B6Ba [Pm-3m, #221] by BLYP => lattice constant a 4.304 Å; vs measured: a = 4.268 Å (cubic hexaboride)
Fe5O12Y3 [Ia-3d, #230] by BEEF-vdW => lattice constant a 12.483 Å; vs measured: a = 12.38 Å (garnet, 298 K)
CaB3O3(OH)5·4H2O [P2_1/c, #14] by LDA => volume 7.5 Å³/atom
Cu2CoSnS4 [I-42m] by r²SCAN => calculated least direct gap 0.78 eV
filled skutterudite CeFe4P12 by optB88-vdW => spin moment of Ce 0.00 μB
B19 PdTi by revPBE => net magnetic moment 0.00 μB/atom
B20 OsSi by r²SCAN+rVV10 => cohesive energy 7.08 eV per atom
Cu2O2Sr [I4_1/amd, #141], structure from r2SCAN relaxation by PBE0 => calculated least direct gap 3.88 eV; vs measured: band gap = 3.3 eV (298 K)
inverse spinel CoGa2O4 [Imma, #74] by HSE06 => formation energy -1.85 eV/atom
cubic BaF2 [Fm-3m] by PET-OMATPES (a learned potential that was trained on r²SCAN), at its own relaxed structure and not DFT's => volume 19.7 Å³/atom; vs measured: volume = 19.86 Å³/atom (diffraction)
BrIn [Cmcm, #63], based on the r²SCAN-rVV10 crystal structure by RPA => formation energy -0.78 eV/atom; vs measured: formation enthalpy = -175.3 kJ/mol (298 K)
Cr5Se8Tl [C2/m, #12] by r²SCAN+D3 (remark: D3 may have made this false) => calculated band gap 0.35 eV
gamma-TiAl [P4/mmm] by LDA => lattice constant a 2.766 Å, lattice constant c 4.001 Å; vs measured: TiAl (tetragonal P4/mmm): a = 2.831, c = 4.067 Å (phase in multiphase Ta-doped Ti-Al alloy, XRD Rietveld refinement)
hexagonal La2O3 [P-3m1] by AM05, Reuss's bound, as under hydrostatic pressure => bulk modulus 113 GPa; vs measured: bulk modulus = 113 GPa (A-type hexagonal)
Cr3Si [Pm-3n, #223] by LDA => isotropic shear modulus 172 GPa, isotropic Young's modulus 428 GPa, isotropic Poisson's ratio 0.248, elastic constant C11 542 GPa, elastic constant C12 154 GPa, elastic constant C13 154 GPa; vs measured: shear modulus = 137 GPa, Young's modulus = 350 GPa, Poisson's ratio = 0.286, C11 = 415.5 GPa (single crystal, ultrasonic wave speeds), C12 = 98.7 GPa
D022 NbAl3 [I4/mmm] by r²SCAN+D3 => volume 15.5 Å³/atom
N8Si5Sr2 [Pmn2_1, #31] by PBE+D3 => formation energy -1.29 eV/atom
GeIn2Na2S6 [Cc, #9] by r²SCAN => lattice constant a 12.163 Å, lattice constant b 7.944 Å, lattice constant c 12.413 Å, cell angle β 108.66 degrees; vs measured: a = 12.165, b = 7.821, c = 12.236 Å (single crystal, 293 K, single-crystal X-ray diffraction, on the paper's own axes)
TiRh3 [Pm-3m] by revTPSS => volume 13.8 Å³/atom; vs measured: volume = 13.96 Å³/atom (diffraction)
alpha-O2Te [P4_12_12, #92] by SCAN => lattice constant a 4.832 Å, lattice constant c 7.636 Å; vs measured: a = 4.796, c = 7.626 Å (paratellurite, single crystal)
covellite CuS by r²SCAN => net magnetic moment 0.00 μB/atom
PbCuAsS3 [Pmn21] by AM05 => calculated band gap 0.82 eV; vs measured: band gap = 1.31 eV (orthorhombic)
CuGeLa3Se7 [P6_3, #173] by RPBE => volume 27.2 Å³/atom; vs measured: volume = 25.46 Å³/atom (diffraction)
D022 Pt3V [I4/mmm, #139] by PET-OMATPES (a learned potential that was trained on r²SCAN), at its own relaxed structure and not DFT's => volume 14.8 Å³/atom; vs measured: volume = 14.58 Å³/atom (diffraction)
CeSi [Pnma, #62] by HSE06+D3 => lattice constant a 8.193 Å, lattice constant b 3.910 Å, lattice constant c 5.840 Å; vs measured: a = 8.301, b = 3.966, c = 5.965 Å (295 K, neutron powder diffraction, on the paper's own axes)
eta-AuSn4 [Ccce, #68] by r²SCAN => cohesive energy 3.27 eV per atom
rock-salt VN [Fm-3m] by BLYP => volume 9.1 Å³/atom; vs measured: volume = 8.77 Å³/atom (diffraction)
zircon DyO4V by r²SCAN+rVV10 (remark: 4f levels left out) => calculated band gap 3.33 eV; vs measured: optical gap = 3.72 eV (roughly, at an unstated temperature, by diffuse reflectance, on a polycrystal)
cubic AlP by B3LYP => formation energy -0.96 eV/atom; vs measured: formation enthalpy = -166.5 kJ/mol (single crystal, 298 K)
alpha-Bi2O3, structure from r2SCAN relaxation by r²SCANh => calculated band gap 3.39 eV; vs measured: band gap = 2.85 eV (α, monoclinic)
CdI2-type MgI2 [P-3m1] by revPBE+D3 => volume 32.8 Å³/atom; vs measured: volume = 34.18 Å³/atom (150 K, diffraction)
antifluorite Be2C by revPBE+D3 => bulk modulus 220 GPa